Relaxed structures from a DFT study of Sc on Zr's site in PbZrO3 (Pbam)

They can include metastable forms and reference structures, such as a clean host or a free molecule. Learned potentials proposed many of the starting structures, and made any amorphous part.

A periodic cell (O48Pb16ScZr15, charge -1), relaxed in r2SCAN with forces of up to 0.11 eV/Å left:
80
Lattice="-5.9157 0 8.2202 5.9157 0 8.2202 0 11.8259 0" pbc="T T T"
O -0.155 8.97 1.785
O 0.232 2.743 1.879
Sc 1.406 4.454 2.045
Zr -1.412 7.367 2.066
O -0.03 5.907 2.23
O -0.049 11.781 2.424
Pb 1.157 1.569 3.97
O -1.333 1.823 4.106
O 1.636 4.08 4.121
Pb -1.777 4.471 4.059
Pb 1.768 7.302 4.074
O -1.64 7.754 4.116
O 1.315 9.986 4.111
Pb -1.158 10.396 4.143
O -2.931 5.887 5.77
O 2.962 5.915 5.799
O -0.004 11.812 5.813
O 0.018 5.926 6.005
O -2.925 11.793 6.011
O 3.012 11.782 6.047
Zr -1.521 1.47 6.155
Zr 4.39 1.474 6.161
Zr 1.427 4.439 6.153
Zr -1.419 7.371 6.168
Zr -4.37 10.357 6.182
Zr 1.542 10.369 6.151
O 0.17 2.833 6.414
O -2.795 3.06 6.42
O 3.115 3.053 6.446
O -3.181 8.692 6.382
O 2.774 8.742 6.432
O -0.193 9 6.421
O 4.743 1.146 8.223
O -1.179 1.152 8.223
Pb 1.22 1.539 8.2
Pb -4.698 1.567 8.241
Pb -1.788 4.369 8.244
Pb 4.172 4.384 8.205
O -4.135 4.763 8.208
O 1.791 4.767 8.225
O 4.141 7.043 8.218
O -1.786 7.053 8.215
Pb 1.76 7.461 8.217
Pb -1.196 10.287 8.218
Pb 4.691 10.282 8.23
O -4.741 10.684 8.217
O 1.177 10.692 8.219
Pb -4.187 7.364 8.273
O 3.172 3.118 10.04
O -3.124 8.754 10.034
O 2.796 8.769 10.006
O -0.161 8.98 10.006
O 0.223 2.788 10.055
O -2.718 3.117 10.095
Zr -1.533 1.442 10.274
Zr 4.376 1.467 10.267
Zr 1.417 4.45 10.278
Zr -1.427 7.382 10.276
Zr -4.393 10.344 10.28
Zr 1.527 10.35 10.28
O 2.91 0.037 10.425
O -3.024 0.051 10.402
O -0.044 5.871 10.41
O -2.989 5.952 10.631
O 2.932 5.93 10.659
O -0.027 11.802 10.661
Pb -1.859 4.399 12.178
Pb 1.165 1.452 12.298
O -1.33 1.823 12.331
O 1.639 4.073 12.324
O -1.627 7.742 12.326
O 1.321 9.991 12.335
Pb 1.805 7.381 12.398
Pb -1.153 10.337 12.41
O 0.028 0.015 14.001
O 0.066 5.977 14.271
Zr 1.426 4.437 14.381
Zr -1.432 7.364 14.372
O 0.164 2.842 14.638
O -0.232 9.044 14.588

A periodic cell (O48Pb16ScZr15, charge +1), relaxed in r2SCAN with forces of up to 0.18 eV/Å left:
80
Lattice="-5.9157 0 8.2202 5.9157 0 8.2202 0 11.8259 0" pbc="T T T"
O -0.085 8.919 1.784
O 0.274 2.638 1.879
O 0.049 5.85 2.19
O 1.474 6.329 2.226
O -0.035 11.722 2.433
Pb 1.168 1.492 4.022
O -1.306 1.781 4.103
O 1.735 4.105 4.108
Pb -1.826 4.433 4.143
O -1.598 7.696 4.136
O 1.364 9.982 4.119
Pb -1.157 10.43 4.11
Pb 1.66 7.495 4.375
O -2.956 5.904 5.791
O -0.038 11.744 5.823
O 2.902 5.953 6.026
O 3.024 11.801 5.973
Zr 1.421 4.435 6.127
O -0.038 5.874 6.061
O -2.929 11.824 6.064
Zr -1.498 1.485 6.151
Zr 4.419 1.467 6.192
Zr -1.441 7.373 6.223
Zr -4.346 10.37 6.151
Zr 1.561 10.409 6.182
O -2.73 3.104 6.298
O -3.127 8.722 6.3
O 0.224 2.779 6.368
O 3.214 3.121 6.354
O 2.797 8.76 6.397
O -0.112 8.919 6.477
Pb 1.799 7.425 8.147
O 4.77 1.111 8.211
O -1.155 1.186 8.227
Pb -4.672 1.462 8.198
Pb 1.271 1.624 8.246
Pb -1.693 4.403 8.18
O 1.743 4.626 8.225
O -4.086 4.683 8.213
O 4.227 7.121 8.207
Pb 4.737 10.246 8.217
Pb -1.161 10.407 8.155
O -4.723 10.678 8.202
O 1.208 10.745 8.224
Pb 4.111 4.435 8.255
O -1.87 6.945 8.283
Pb -4.267 7.406 8.28
O -3.049 8.771 9.976
O 2.858 8.803 10.01
O -0.062 8.944 9.967
O 0.274 2.761 10.11
O 3.163 3.07 10.051
O -2.598 3.236 10.135
Sc -4.431 4.212 10.241
Zr -1.338 7.521 10.244
Zr -1.503 1.466 10.271
Zr 4.397 1.469 10.264
Zr 1.396 4.496 10.291
O -0.156 5.822 10.348
Zr 4.413 7.471 10.294
Zr -4.351 10.338 10.28
Zr 1.553 10.402 10.291
O 2.95 0.022 10.443
O -3.036 0.107 10.385
O 3.019 5.884 10.537
O -0.052 11.776 10.657
O -1.791 7.5 12.25
Pb 1.203 1.561 12.303
O -1.316 1.869 12.336
O 1.645 4.103 12.324
O 1.362 9.984 12.319
Pb -1.79 4.255 12.41
Pb 1.824 7.422 12.498
Pb -1.141 10.433 12.454
O 0.011 11.815 13.979
O 0.03 5.92 14.228
Zr -1.413 7.339 14.346
Zr 1.439 4.435 14.431
O -0.203 9.014 14.491
O 0.22 2.791 14.565

A periodic cell (O48Pb16ScZr15, charge +3), relaxed in r2SCAN with forces of up to 0.13 eV/Å left:
80
Lattice="-5.9157 0 8.2202 5.9157 0 8.2202 0 11.8259 0" pbc="T T T"
O -0.114 8.93 1.704
O 0.249 2.691 1.848
Sc 1.464 4.245 2.051
O 0.099 5.922 2.351
O 0.008 11.708 2.5
O 1.439 6.487 2.576
Pb 1.21 1.463 3.987
O -1.346 1.804 4.101
O 1.776 4.057 4.096
Pb -1.815 4.447 4.074
O -1.653 7.749 4.111
O 1.342 9.572 4.107
Pb -1.261 10.413 4.149
Pb 1.808 7.469 4.585
O 0.288 6.23 5.733
O 0.066 11.804 5.704
O -2.826 5.834 5.817
O 2.975 5.927 5.846
O 3.048 11.718 5.922
Zr -1.504 1.492 6.137
Zr 1.462 4.405 6.095
Zr -4.36 10.383 6.148
O -2.834 11.723 6.058
Zr 4.401 1.456 6.186
Zr -4.444 4.426 6.222
Zr -1.439 7.421 6.193
Zr 1.489 10.414 6.224
O -3.199 8.647 6.327
O 2.659 8.615 6.316
O 0.136 2.894 6.379
O -2.825 3.006 6.41
O 3.149 3.098 6.38
O -0.242 9.059 6.459
O 4.762 1.084 8.209
O -1.148 1.15 8.221
Pb -4.681 1.494 8.179
Pb -1.707 4.366 8.193
O 1.729 4.727 8.195
O -1.766 6.964 8.242
O 4.203 7.087 8.188
Pb 1.747 7.404 8.245
Pb 4.713 10.291 8.214
Pb -1.256 10.387 8.228
O -4.727 10.663 8.207
O 1.23 10.712 8.213
Pb 1.245 1.629 8.267
Pb 4.107 4.388 8.284
O -4.083 4.801 8.263
Pb -4.235 7.413 8.262
O -3.014 8.788 9.884
O 3.137 3.042 10.012
O 2.831 8.778 9.991
O -0.053 8.936 10
O 0.257 2.768 10.107
O -2.622 3.223 10.097
Zr -1.34 7.523 10.222
Zr -1.53 1.439 10.265
Zr 4.402 1.457 10.277
Zr 1.388 4.492 10.283
Zr 4.407 7.497 10.295
Zr -4.382 10.283 10.261
Zr 1.548 10.407 10.305
O -0.152 5.829 10.387
O 2.982 11.819 10.438
O -3.023 0.038 10.455
O 3.059 5.844 10.506
O -0.029 11.794 10.647
O -1.926 7.545 12.233
Pb 1.198 1.573 12.273
O -1.326 1.853 12.335
O 1.672 4.124 12.327
O 1.406 9.972 12.326
Pb -1.739 4.24 12.36
Pb 1.803 7.444 12.508
Pb -1.191 10.446 12.458
O 0.038 0.013 13.99
O 0.13 5.991 14.216
Zr -1.35 7.319 14.409
O -0.252 9.038 14.469
O 0.16 2.852 14.604

A periodic cell (O48Pb16ScZr15, charge +2, atomic moments summing to 0.9 μB), relaxed in r2SCAN with forces of up to 0.49 eV/Å left:
80
Lattice="-5.9157 0 8.2202 5.9157 0 8.2202 0 11.8259 0" pbc="T T T"
O -0.126 8.948 1.758
O 0.286 2.638 1.871
O -0.056 5.779 2.208
O 1.258 6.379 2.306
O -0.013 11.722 2.454
Pb 1.179 1.487 4.021
O -1.305 1.794 4.105
O 1.753 4.115 4.093
Pb -1.841 4.434 4.134
O -1.593 7.707 4.124
O 1.354 9.891 4.119
Pb -1.177 10.433 4.112
Pb 1.784 7.545 4.424
O -2.933 5.894 5.799
O -0.008 11.757 5.787
O 0.025 5.933 6.007
O 2.896 5.976 5.98
O 3.03 11.793 5.957
Zr -1.493 1.489 6.148
Zr 1.429 4.428 6.115
Zr -4.346 10.376 6.139
O -2.895 11.794 6.068
Zr 4.422 1.469 6.193
Zr -4.456 4.425 6.231
Zr -1.422 7.377 6.203
Zr 1.546 10.427 6.2
O -2.747 3.083 6.342
O 3.217 3.134 6.347
O -3.15 8.696 6.328
O 2.764 8.724 6.342
O 0.219 2.796 6.367
O -0.126 8.942 6.47
Pb 1.775 7.395 8.137
O 4.775 1.106 8.215
O -1.14 1.168 8.224
Pb -4.661 1.45 8.191
Pb -1.679 4.4 8.192
O 1.752 4.649 8.218
O -4.071 4.755 8.247
O 4.213 7.092 8.201
Pb -4.221 7.445 8.216
Pb 4.736 10.264 8.212
Pb -1.175 10.405 8.156
O -4.716 10.67 8.202
O 1.208 10.75 8.219
Pb 1.271 1.63 8.254
Pb 4.115 4.405 8.26
O -1.838 6.963 8.271
O -3.086 8.709 10
O 2.828 8.801 9.989
O -0.075 8.966 9.968
O 0.276 2.759 10.113
O 3.169 3.074 10.054
O -2.599 3.227 10.12
Sc -4.427 4.196 10.245
Zr -1.321 7.523 10.237
Zr -1.505 1.456 10.264
Zr 4.403 1.465 10.273
Zr 1.392 4.497 10.293
Zr 4.37 7.509 10.283
Zr -4.365 10.321 10.269
Zr 1.547 10.412 10.294
O 2.969 0.012 10.444
O -3.016 0.067 10.399
O -0.16 5.819 10.351
O 2.993 5.895 10.553
O -0.043 11.787 10.668
Pb 1.208 1.572 12.288
O -1.313 1.864 12.336
O 1.638 4.109 12.333
O -1.78 7.513 12.254
O 1.373 9.978 12.321
Pb -1.759 4.244 12.402
Pb -1.145 10.444 12.442
Pb 1.805 7.391 12.51
O 0.019 11.818 13.992
O 0.061 5.93 14.234
Zr -1.377 7.336 14.372
O -0.199 9.008 14.509
O 0.215 2.803 14.588

A periodic cell (O48Pb16ScZr15, charge +3), relaxed in r2SCAN with forces of up to 0.17 eV/Å left:
80
Lattice="-5.9157 0 8.2202 5.9157 0 8.2202 0 11.8259 0" pbc="T T T"
O 0.33 2.664 1.924
Zr -1.396 7.338 2.023
O -0.143 9.025 1.959
O -0.035 5.849 2.243
O -0.093 11.822 2.502
Pb 1.013 1.52 3.744
Pb -1.709 4.487 3.957
Pb -1.207 10.189 4.01
O -1.32 1.904 4.108
O -1.654 7.671 4.14
O 1.296 10.068 4.132
O 1.585 3.603 4.17
Pb 1.699 7.34 4.181
O 0.458 0.587 5.677
O 3 5.818 5.744
O 0.213 6.099 5.878
O -2.702 5.614 5.988
O -2.741 11.685 6.035
Zr 4.366 1.505 6.131
Zr -1.388 7.37 6.147
Zr 1.585 10.38 6.137
O 3.203 11.624 6.105
Zr -1.549 1.482 6.163
Zr 1.447 4.452 6.191
Zr -4.331 10.362 6.184
O 2.732 8.717 6.364
O -0.271 9.121 6.379
O -2.983 2.892 6.52
O 2.954 2.939 6.545
O -3.169 8.609 6.451
O -0.32 3.399 6.826
Pb -1.978 4.432 7.883
Pb 4.677 10.374 8.132
O -1.161 1.034 8.189
O 4.71 1.144 8.23
Pb -4.695 1.537 8.153
Pb 1.266 1.462 8.19
Pb 4.178 4.386 8.181
O -4.175 4.804 8.189
O 1.784 4.84 8.212
O -1.722 6.666 8.239
O 4.177 7.096 8.211
Pb -4.243 7.379 8.196
O 1.152 10.741 8.178
Pb 1.736 7.451 8.26
Pb -1.259 10.28 8.25
O -4.692 10.674 8.253
O -2.458 3.331 9.727
O -0.097 8.856 9.935
O 3.213 3.173 10.033
O -3.042 8.82 9.971
O 0.293 2.709 10.143
O 2.801 8.779 10.12
Zr -1.49 1.507 10.234
Zr 4.288 1.463 10.221
Sc -4.45 4.471 10.245
Zr 1.415 4.458 10.248
Zr -1.455 7.359 10.321
Zr -4.394 10.326 10.293
Zr 1.465 10.342 10.256
O 2.805 0.099 10.374
O -0.079 5.818 10.507
O 2.925 5.959 10.589
O -0.138 11.747 10.605
O -3.315 0.431 10.67
O -3.037 5.915 10.804
Pb 1.164 1.49 12.223
Pb -1.696 4.509 12.172
Pb 1.762 7.507 12.214
O -1.362 1.823 12.307
O 1.653 4.091 12.311
O -1.546 7.745 12.328
O 1.36 9.993 12.338
Pb -1.179 10.39 12.511
O 0.114 0.05 14.068
O 0.109 6.04 14.242
Zr 1.342 4.443 14.29
Zr -1.423 7.396 14.362
O 0.038 2.925 14.64
O -0.221 9.076 14.588

A periodic cell (O48Pb16ScZr15, charge +3), relaxed in r2SCAN with forces of up to 0.21 eV/Å left:
80
Lattice="-5.9157 0 8.2202 5.9157 0 8.2202 0 11.8259 0" pbc="T T T"
O -0.092 8.952 1.798
O 0.301 2.636 1.9
Sc 1.357 4.453 1.945
Zr -1.442 7.361 2.029
O -0.169 5.784 2.168
O -0.086 11.791 2.463
Pb 1.018 1.481 3.738
Pb -1.765 4.472 3.96
O -1.305 1.887 4.057
O 1.669 3.563 4.132
O -1.586 7.712 4.093
O 1.329 9.945 4.108
Pb 1.707 7.421 4.181
Pb -1.227 10.24 4.185
O 0.371 0.338 5.543
O 3.264 5.503 5.5
O -2.82 5.853 5.848
O 0.245 6.031 5.939
O -2.701 11.655 6.003
O 3.19 11.676 6.006
Zr -1.507 1.522 6.13
Zr 1.61 10.383 6.119
Zr 4.414 1.528 6.175
Zr 1.448 4.334 6.203
Zr -1.356 7.327 6.159
Zr -4.318 10.403 6.165
O 2.695 8.619 6.325
O -3.179 8.66 6.342
O -0.286 9.162 6.299
O -2.877 2.962 6.384
O 0.026 2.968 6.528
O 2.972 2.886 6.645
Pb -1.743 4.42 8.142
Pb -4.18 7.362 8.13
O -1.286 1.092 8.224
O 4.741 1.126 8.218
Pb -4.676 1.548 8.161
Pb 1.296 1.504 8.15
Pb 4.206 4.411 8.199
O -4.131 4.775 8.198
O 1.718 4.828 8.211
O 4.106 7.021 8.154
O -1.702 7.06 8.239
Pb -1.244 10.213 8.188
Pb 4.71 10.295 8.212
O -4.654 10.713 8.235
O 1.127 10.686 8.164
Pb 1.743 7.48 8.266
O 0.275 2.699 10.049
O -0.068 8.837 10.036
O 2.881 8.878 9.954
O 3.171 3.165 10.056
O -2.606 3.263 10.103
O -3.039 8.803 10.082
Zr 4.283 1.448 10.207
Zr -1.491 1.471 10.212
Zr 1.391 4.447 10.278
Zr -1.471 7.41 10.33
Zr -4.417 10.3 10.296
Zr 1.49 10.321 10.279
O 2.773 0.126 10.371
O 2.806 6.013 10.574
O -0.386 5.526 10.72
O -0.164 11.798 10.727
O -3.271 0.387 10.786
O -3.101 5.883 10.791
Pb -1.979 4.367 11.948
Pb 1.245 1.503 12.195
O 1.654 4.083 12.314
O -1.623 7.764 12.345
O 1.392 10.021 12.33
O -1.323 2.305 12.363
Pb 1.797 7.42 12.482
Pb -1.183 10.343 12.501
O 0.116 0.117 13.991
O 0.221 6.095 14.287
Zr -1.365 7.357 14.339
Zr 1.439 4.431 14.357
O -0.219 9.052 14.581
O 0.076 2.956 14.746

A periodic cell (O48Pb16ScZr15, charge +1), relaxed in r2SCAN with forces of up to 0.15 eV/Å left:
80
Lattice="-5.9157 0 8.2202 5.9157 0 8.2202 0 11.8259 0" pbc="T T T"
O 0.105 2.872 1.84
O -0.319 9.112 1.839
Sc 1.444 4.425 2.116
Zr -1.431 7.4 2.079
O 0.071 11.807 2.544
O 0.325 6.322 2.59
Pb 1.927 7.376 3.762
Pb -1.324 10.402 4
O -1.344 1.829 4.135
O -1.718 7.765 4.136
O 1.384 9.5 4.15
Pb 1.175 1.559 4.179
O 1.64 4.051 4.159
Pb -1.818 4.456 4.295
O 2.567 6.283 5.592
O -3.099 5.974 5.849
O -0.056 11.717 5.765
O 2.857 0.049 5.971
O -3.03 0.055 5.993
O -0.236 5.755 6.045
Zr -1.552 1.447 6.172
Zr 4.336 1.451 6.192
Zr 1.343 4.478 6.152
Zr -1.459 7.403 6.168
Zr 1.495 10.315 6.174
Zr -4.403 10.364 6.167
O 0.221 2.77 6.386
O -2.762 3.123 6.371
O 3.216 3.22 6.361
O -3.1 8.797 6.448
O -0.102 8.881 6.531
O 2.916 8.897 6.625
O -1.206 1.123 8.227
O 4.711 1.153 8.238
Pb -1.843 4.378 8.248
O -4.23 4.749 8.241
O 1.811 4.793 8.185
O 4.178 6.991 8.238
O -1.816 7.063 8.243
Pb -4.209 7.419 8.168
Pb 1.727 7.454 8.207
Pb -1.22 10.304 8.186
Pb 4.625 10.312 8.176
O 1.181 10.692 8.222
Pb 1.193 1.558 8.277
Pb -4.729 1.658 8.27
Pb 4.177 4.362 8.262
O -4.689 10.633 8.252
O 0.1 2.893 10.003
O 3.026 2.972 10.008
O -2.837 3.046 10.084
O -3.29 8.577 10.127
O 2.718 8.675 10.086
O -0.247 9.07 10.062
Zr -1.342 7.362 10.229
Zr -4.438 10.367 10.247
Zr -1.551 1.458 10.286
Zr 4.394 1.509 10.309
Zr 1.448 4.427 10.288
Zr 1.531 10.393 10.278
O 0.114 6.001 10.387
O 3.091 11.7 10.446
O -2.895 11.704 10.49
O 0.054 0.051 10.642
O 3.074 5.832 10.626
O -2.886 5.902 10.71
O -1.349 1.819 12.346
O 1.572 4.107 12.341
Pb -1.839 4.316 12.343
Pb 1.786 7.429 12.262
O -1.693 7.812 12.304
O 1.351 9.995 12.332
Pb -1.191 10.398 12.259
Pb 1.152 1.516 12.464
O -0.068 11.792 14.056
O -0.247 5.794 14.262
Zr 1.329 4.501 14.409
Zr -1.477 7.449 14.384
O 0.213 2.758 14.595
O -0.132 8.924 14.621

A periodic cell (O48Pb16ScZr15, charge +2, atomic moments summing to 0.9 μB), relaxed in r2SCAN with forces of up to 0.24 eV/Å left:
80
Lattice="-5.9157 0 8.2202 5.9157 0 8.2202 0 11.8259 0" pbc="T T T"
O 0.317 2.701 1.904
Sc 1.444 4.484 2.036
Zr -1.401 7.346 2.026
O -0.162 9.011 1.96
O -0.059 5.846 2.223
O -0.053 11.805 2.432
Pb 1.112 1.51 3.824
Pb -1.712 4.479 3.936
Pb -1.161 10.221 3.964
O -1.327 1.871 4.134
O 1.611 3.876 4.146
O -1.655 7.679 4.145
O 1.322 10.093 4.118
Pb 1.723 7.353 4.185
O 3.013 5.843 5.778
O 0.327 0.428 5.87
O 0.216 6.134 5.92
O -2.699 5.612 5.978
O -2.798 11.692 6.048
Zr 4.361 1.5 6.131
O 3.166 11.64 6.093
Zr -1.564 1.438 6.154
Zr 1.436 4.484 6.179
Zr -1.408 7.383 6.15
Zr -4.353 10.347 6.179
Zr 1.549 10.379 6.151
O 2.717 8.702 6.354
O -0.265 9.104 6.39
O -2.988 2.899 6.549
O 2.92 2.935 6.507
O -3.176 8.616 6.466
O -0.31 3.39 6.815
Pb -1.99 4.422 7.885
O -1.148 1.058 8.196
O 4.695 1.147 8.225
Pb -4.704 1.548 8.169
Pb 1.257 1.45 8.166
Pb 4.169 4.377 8.184
O -4.175 4.81 8.18
O 1.798 4.85 8.224
O -1.721 6.67 8.236
O 4.166 7.105 8.214
Pb -4.23 7.367 8.231
Pb 1.73 7.461 8.245
Pb 4.677 10.378 8.165
O -4.74 10.65 8.229
O 1.191 10.71 8.21
Pb -1.248 10.289 8.259
O -2.466 3.319 9.751
O -3.036 8.803 9.924
O -0.106 8.88 9.953
O 0.312 2.718 10.14
O 3.233 3.17 10.052
O 2.789 8.761 10.147
Zr -1.489 1.484 10.218
Zr 4.357 1.471 10.255
Zr 1.422 4.453 10.253
Zr -1.448 7.359 10.317
Zr -4.361 10.335 10.261
Zr 1.488 10.356 10.27
O 2.864 0.081 10.428
O -3.156 0.242 10.438
O -0.056 5.836 10.5
O 2.932 5.952 10.615
O -0.077 11.777 10.634
O -3.032 5.951 10.756
Pb 1.168 1.469 12.201
Pb -1.779 4.495 12.169
Pb 1.764 7.488 12.198
O -1.432 1.818 12.296
O 1.661 4.088 12.317
O -1.566 7.748 12.328
O 1.349 9.975 12.344
Pb -1.18 10.39 12.494
O 0.081 0.052 14.042
O 0.116 6.047 14.25
Zr 1.338 4.443 14.291
Zr -1.422 7.397 14.368
O 0.02 2.936 14.632
O -0.25 9.092 14.574

A periodic cell (O96Pb32ScZr31, charge -1), relaxed in r2SCAN:
160
Lattice="0 11.8259 -8.2202 0 -11.8259 -8.2202 -11.8314 0 -8.2202" pbc="T T T"
O -8.889 0.006 -22.473
Pb -10.683 1.565 -20.663
O -10.511 -1.85 -20.562
O -10.199 4.072 -20.544
O -5.911 -0.003 -18.887
O -8.849 -0.03 -18.629
Zr -10.413 -7.382 -18.503
Zr -10.297 -1.465 -18.51
Zr -7.457 1.462 -18.505
Zr -10.412 4.442 -18.515
O -11.646 -9.009 -18.266
O -9.08 -3.111 -18.272
O -6.119 -2.813 -18.264
O -5.724 2.812 -18.258
O -11.658 2.823 -18.244
O -8.702 3.072 -18.232
O -10.055 -7.065 -16.469
O -7.698 -4.774 -16.454
Pb -7.139 -1.534 -16.452
O -4.74 -1.139 -16.452
O -1.182 1.146 -16.455
Pb -10.616 1.525 -16.459
Pb -4.703 1.523 -16.457
Pb -7.667 4.383 -16.456
O -7.698 7.044 -16.45
Pb -10.087 7.442 -16.461
Pb -10.619 -10.254 -16.417
Pb -7.71 -7.442 -16.418
Pb -10.092 -4.432 -16.43
O -10.659 -1.135 -16.45
O -7.085 1.128 -16.448
O -10.045 4.779 -16.446
O -11.617 -9.072 -14.592
O -8.651 -8.726 -14.596
O -9.059 -3.09 -14.648
O -3.151 -3.097 -14.642
O -6.109 -2.816 -14.644
O -11.633 2.811 -14.644
O -5.716 2.808 -14.645
O -8.675 3.093 -14.643
O -2.756 3.108 -14.636
O -9.066 8.731 -14.646
Zr -7.447 -10.371 -14.403
Sc -10.416 -7.378 -14.404
Zr -4.491 -7.384 -14.399
Zr -7.338 -4.45 -14.39
Zr -10.295 -1.474 -14.394
Zr -4.383 -1.468 -14.394
Zr -7.45 1.461 -14.395
Zr -1.537 1.472 -14.402
Zr -10.41 4.445 -14.395
Zr -4.497 4.443 -14.394
Zr -7.343 7.377 -14.396
Zr -10.301 10.356 -14.396
O -5.914 -5.918 -14.257
O -8.875 -0.001 -14.245
O -2.969 0.003 -14.244
O -5.917 5.91 -14.249
O -8.882 -5.892 -14.026
O -2.963 -5.913 -14.013
O -5.918 -0.005 -14.012
O -0.03 -0.036 -14.027
O -8.875 5.912 -14.01
O -2.966 5.913 -14.011
Pb -7.783 -7.421 -12.437
Pb -10.062 -4.522 -12.392
Pb -1.771 4.464 -12.378
Pb -4.763 -10.361 -12.346
O -7.248 -10.011 -12.337
O -4.28 -7.752 -12.341
Pb -1.803 -7.38 -12.343
Pb -4.114 -4.449 -12.338
O -7.535 -4.072 -12.342
O -1.632 -4.079 -12.344
O -10.512 -1.839 -12.343
O -4.593 -1.845 -12.341
Pb -7.079 -1.475 -12.339
Pb -1.151 -1.444 -12.33
Pb -10.675 1.462 -12.341
Pb -4.758 1.464 -12.338
O -7.241 1.836 -12.346
O -1.331 1.831 -12.341
O -10.196 4.066 -12.346
O -4.293 4.068 -12.347
Pb -7.725 4.443 -12.337
Pb -10.034 7.381 -12.332
Pb -4.114 7.378 -12.346
O -7.55 7.754 -12.343
O -4.591 9.983 -12.34
Pb -7.071 10.356 -12.335
O -8.892 -5.898 -10.656
O -2.955 -5.918 -10.672
O -5.917 -0.005 -10.671
O -8.874 5.91 -10.679
O -2.955 5.906 -10.675
O -0.017 -0.02 -10.646
O -8.868 -0.008 -10.459
O -5.894 -5.893 -10.407
O -0.001 -5.911 -10.447
O -2.968 0.001 -10.439
O -5.911 5.917 -10.448
O -0.011 5.908 -10.445
Zr -1.535 -10.361 -10.292
Zr -4.498 -7.38 -10.289
Zr -7.347 -4.457 -10.3
Zr -1.424 -4.446 -10.292
Zr -10.293 -1.47 -10.292
Zr -4.384 -1.47 -10.289
Zr -7.455 1.466 -10.293
Zr -1.529 1.459 -10.292
Zr -4.492 4.443 -10.3
Zr -7.344 7.375 -10.289
Zr -1.427 7.379 -10.287
Zr -4.381 10.358 -10.288
O -5.714 2.802 -10.061
O -8.682 3.091 -10.06
O -2.763 -8.729 -10.044
O -9.049 -3.074 -10.009
O -3.158 -3.104 -10.044
O -6.115 -2.815 -10.042
O -0.198 -2.823 -10.037
O -2.775 3.081 -10.027
O -3.159 8.723 -10.041
O -0.196 9.008 -10.038
Pb -1.735 -7.436 -8.23
O -4.127 -7.055 -8.23
O -1.784 -4.788 -8.235
Pb -4.174 -4.388 -8.228
Pb -7.135 -1.547 -8.242
Pb -1.211 -1.529 -8.237
O -10.657 -1.134 -8.233
O -4.739 -1.138 -8.233
O -7.093 1.139 -8.238
O -1.18 1.132 -8.228
Pb -4.694 1.529 -8.246
Pb -1.742 4.373 -8.245
O -4.136 4.772 -8.236
O -1.788 7.043 -8.231
Pb -4.174 7.437 -8.227
Pb -1.205 10.302 -8.228
O -3.159 -3.097 -6.423
O -6.11 -2.824 -6.426
O -0.193 -2.813 -6.422
O -5.703 2.796 -6.407
O -2.757 3.097 -6.425
O -0.186 8.992 -6.437
Zr -1.406 -4.463 -6.174
Zr -4.381 -1.471 -6.177
Zr -1.533 1.463 -6.176
Zr -1.423 7.376 -6.175
O -0.017 -5.905 -5.995
O -2.963 0.002 -6.025
O -0.007 5.904 -6.021
O -5.92 -0.011 -5.788
O -0.003 -0.002 -5.792
O -1.639 -4.073 -4.118
Pb -1.152 -1.472 -4.124
O -1.328 1.842 -4.124
O -0.005 -0.003 -2.457
O -2.96 -0.001 -2.215
